Simulation summary

| crystal | symmetry | theory | result | experimental value |
|---|---|---|---|---|
| MgCa$_3$F$_8$ | Pm$\bar{3}$m | DFT-r2SCAN | density 3.260 g/cm³; mean distance to the nearest neighbour 2.248 Å; lattice constant a 5.325 Å; mean distance from Ca to its 8 nearest neighbours 2.337 Å; mean distance from Mg to its 8 nearest neighbours 2.218 Å | - |
| Sn$_2$TeSe$_3$ | C2/m | PBE+D3(BJ) | density 6.186 g/cm³; mean distance to the nearest neighbour 2.769 Å; lattice constant a 25.40 Å; lattice constant b 3.876 Å; lattice constant c 6.798 Å; β of the conventional cell 105.0 ° | - |
| GaAl$_3$Te$_2$SeS | P3m1 | PBE+D3(BJ) | density 4.051 g/cm³; mean distance to the nearest neighbour 2.506 Å; lattice constant a 3.862 Å; lattice constant c 16.40 Å; mean distance from Ga to its 4 nearest neighbours 2.587 Å; mean distance from Al to its 4 nearest neighbours 2.511 Å | - |
| Cd$_2$TeSe | P$\bar{4}$m2 | DFT-PBE | density 5.445 g/cm³; mean distance to the nearest neighbour 2.745 Å; mean distance from Te to its 4 nearest neighbours 2.839 Å; mean distance from Se to its 4 nearest neighbours 2.713 Å | - |
| TiHfO$_4$ | Pmc2$_1$ | DFT-PBEsol | density 4.391 g/cm³; mean distance to the nearest neighbour 1.890 Å; lattice constant a 3.849 Å; lattice constant b 9.316 Å; lattice constant c 6.124 Å; mean distance from Hf to its 5 nearest neighbours 2.009 Å | TiHfO4 (Pbcn): density 7.21 g/cm³ |
| ZrHfGe$_2$O$_8$ | Pm | DFT-PBE | density 6.280 g/cm³; mean distance to the nearest neighbour 1.852 Å; lattice constant a 5.625 Å; lattice constant b 3.722 Å; lattice constant c 7.025 Å; β of the conventional cell 102.5 ° | - |
| GaInScZr$_3$ | P3m1 | DFT-PBE | density 6.506 g/cm³; mean distance to the nearest neighbour 2.894 Å; lattice constant a 4.968 Å; lattice constant c 6.009 Å; mean distance from Sc to its 11 nearest neighbours 3.191 Å; mean distance from Zr to its 11 nearest neighbours 3.122 Å | - |
| B$_3$PN$_2$ | Cmc2$_1$ | DFT-PBE | density 3.266 g/cm³; mean distance to the nearest neighbour 1.661 Å; lattice constant a 8.408 Å; lattice constant b 4.812 Å; lattice constant c 4.596 Å; mean distance from N to its 4 nearest neighbours 1.631 Å | - |
| Al3GaSb4 | P-43m | DFT-PBE | density 4.384 g/cm³; mean distance to the nearest neighbour 2.697 Å; lattice constant a 6.228 Å; mean distance from Al to its 4 nearest neighbours 2.697 Å; mean distance from Ga to its 4 nearest neighbours 2.697 Å | - |
| PbSnSi$_4$C$_5$Ge | Pm | DFT-PBE | density 5.541 g/cm³; mean distance to the nearest neighbour 1.974 Å; lattice constant a 5.985 Å; lattice constant b 3.312 Å; lattice constant c 8.632 Å; β of the conventional cell 91.42 ° | - |
| Ga$_2$InSc$_3$N$_6$ | R3 | DFT-PBE | density 4.752 g/cm³; mean distance to the nearest neighbour 2.033 Å; lattice constant a 5.972 Å; lattice constant c 16.06 Å; mean distance from In to its 4 nearest neighbours 2.204 Å; mean distance from Ga to its 4 nearest neighbours 2.006 Å | - |
| Pb$_4$TaSc | F222 | DFT-PBE | density 11.63 g/cm³; mean distance to the nearest neighbour 3.021 Å; lattice constant a 6.017 Å; lattice constant b 9.922 Å; lattice constant c 10.09 Å; mean distance from Pb to its 10 nearest neighbours 3.265 Å | - |
| Al$_2$InScO$_6$ | R3 | DFT-PBEsol | density 4.989 g/cm³; mean distance to the nearest neighbour 1.963 Å; lattice constant a 5.127 Å; lattice constant c 13.59 Å; mean distance from Al to its 6 nearest neighbours 1.952 Å | - |
| BiCuO$_3$ | R$\bar{3}$c | DFT-PBE | density 7.778 g/cm³; mean distance to the nearest neighbour 1.965 Å; lattice constant a 5.580 Å; lattice constant c 15.22 Å; mean distance from Cu to its 3 nearest neighbours 1.896 Å | - |
| CsK3Ag2SbBi | Pm | DFT-PBE | density 4.311 g/cm³; mean distance to the nearest neighbour 3.229 Å; lattice constant a 6.702 Å; lattice constant b 6.562 Å; lattice constant c 7.227 Å; β of the conventional cell 105.1 ° | - |
| Sc$_3$LiNa$_2$N$_3$Cl$_3$ | Cm | DFT-PBEsol | density 3.032 g/cm³; mean distance to the nearest neighbour 2.326 Å; lattice constant a 5.801 Å; lattice constant b 10.05 Å; lattice constant c 6.607 Å; β of the conventional cell 107.0 ° | - |
| CoAl$_4$ | P$\bar{1}$ | DFT-PBE | density 3.809 g/cm³; mean distance to the nearest neighbour 2.516 Å; mean distance from Al to its 8 nearest neighbours 2.696 Å | - |
| Al$_3$InN$_2$As$_2$ | Pm | DFT-PBE | density 4.348 g/cm³; mean distance to the nearest neighbour 2.070 Å; lattice constant a 6.072 Å; lattice constant b 3.627 Å; lattice constant c 6.479 Å; β of the conventional cell 90.15 ° | - |
| rhombohedral NbKO$_3$ | - | DFT-PBEsol | density 4.664 g/cm³; mean distance to the nearest neighbour 2.072 Å; mean distance from K to its 6 nearest neighbours 2.791 Å | NbKO3 (orthorhombic, Amm2): density 4.617 g/cm³ |
| PbSnHf$_2$Si$_4$O$_{16}$ | Imm2 | DFT-PBE | density 6.960 g/cm³; mean distance to the nearest neighbour 1.850 Å; lattice constant a 6.437 Å; lattice constant b 6.444 Å; lattice constant c 12.09 Å; mean distance from Sn to its 6 nearest neighbours 2.080 Å | - |
| In$_4$AlGaN$_6$ | Cm, No. 8 | DFT-PBE | density 6.208 g/cm³; mean distance to the nearest neighbour 2.052 Å; lattice constant a 18.01 Å; lattice constant b 3.424 Å; lattice constant c 5.553 Å; β of the conventional cell 90.05 ° | - |
| SnSi$_3$ | P$\bar{4}$m2 | DFT-PBEsol | density 3.626 g/cm³; mean distance to the nearest neighbour 2.433 Å; mean distance from Si to its 4 nearest neighbours 2.446 Å; mean distance from Sn to its 4 nearest neighbours 2.557 Å | - |
| W$_5$NbTa$_2$C$_2$N$_6$ | I4mm | DFT (LDA) | density 15.12 g/cm³; mean distance to the nearest neighbour 2.144 Å; lattice constant a 4.209 Å; lattice constant c 18.38 Å; mean distance from Nb to its 6 nearest neighbours 2.201 Å; mean distance from W to its 6 nearest neighbours 2.196 Å | - |
| Mg2CdHg2S2Te3 | Cm | DFT (LDA) | density 5.868 g/cm³; mean distance to the nearest neighbour 2.586 Å; lattice constant a 22.65 Å; lattice constant b 4.350 Å; lattice constant c 6.002 Å; β of the conventional cell 105.0 ° | - |
| InAl2GaO6 | R3 | DFT-PBEsol | density 5.663 g/cm³; mean distance to the nearest neighbour 1.922 Å; lattice constant a 5.031 Å; lattice constant c 13.42 Å; mean distance from Al to its 6 nearest neighbours 1.942 Å; mean distance from Ga to its 6 nearest neighbours 2.007 Å | - |
| Si | P4$_3$2$_1$2 | DFT-r2SCAN | density 2.539 g/cm³; mean distance to the nearest neighbour 2.370 Å; lattice constant a 5.669 Å; lattice constant c 6.857 Å; mean distance from Si to its 4 nearest neighbours 2.377 Å | Si (P43212): a = 5.69, c = 6.77 Å (nanostructure, selected-area electron diffraction); Si (cubic, Fd-3m): density 2.328 g/cm³ (300 K) |
| GaAl$_3$Sr$_4$Si$_4$H$_4$ | P3m1 | DFT-r2SCAN | density 3.367 g/cm³; mean distance to the nearest neighbour 2.106 Å; lattice constant a 8.410 Å; lattice constant c 4.972 Å; mean distance from Al to its nearest neighbour 1.735 Å; mean distance from Ga to its nearest neighbour 1.741 Å | - |
| Nb$_6$C$_2$N | P312 | DFT-PBEsol | density 8.141 g/cm³; mean distance to the nearest neighbour 2.153 Å; lattice constant a 5.339 Å; lattice constant c 4.920 Å; mean distance from N to its 6 nearest neighbours 2.148 Å; mean distance from C to its 6 nearest neighbours 2.171 Å | - |
| AlGaInScSe$_6$ | R3 | DFT-PBEsol | density 5.352 g/cm³; mean distance to the nearest neighbour 2.581 Å; lattice constant a 6.643 Å; lattice constant c 17.79 Å; mean distance from In to its 6 nearest neighbours 2.764 Å; mean distance from Sc to its 6 nearest neighbours 2.668 Å | - |
| Ga$_4$Sb$_3$P | P$\bar{4}$3m | DFT-PBE | density 5.095 g/cm³; mean distance to the nearest neighbour 2.542 Å; lattice constant a 6.037 Å; mean distance from Sb to its 4 nearest neighbours 2.667 Å | - |
| Ga$_3$AlAs$_2$N$_2$ | Fmm2 | DFT-PBEsol | density 5.299 g/cm³; mean distance to the nearest neighbour 2.100 Å; lattice constant a 7.126 Å; lattice constant b 7.186 Å; lattice constant c 10.13 Å; mean distance from Ga to its 2 nearest neighbours 2.069 Å | - |
| CdZnMg$_8$O$_{10}$ | R$\bar{3}$m | DFT-PBE | density 4.401 g/cm³; mean distance to the nearest neighbour 2.141 Å; lattice constant a 3.044 Å; lattice constant c 75.06 Å; mean distance from Zn to its 6 nearest neighbours 2.172 Å; mean distance from Cd to its 6 nearest neighbours 2.349 Å | - |